- In4Ga4As3P5 in Amm2: revTPSS (remark: doubtful: it includes the strain energy of another functional's geometry) formation energy per atom -0.23 eV/atom
- GaP, (110) surface plane, film 7.7 angstroms in thickness: DFT (PBE) electron affinity (EA) 4.08 eV; vs experimental value: electron affinity 3.74 eV ((110) face, photoemission ionisation energy less the band gap)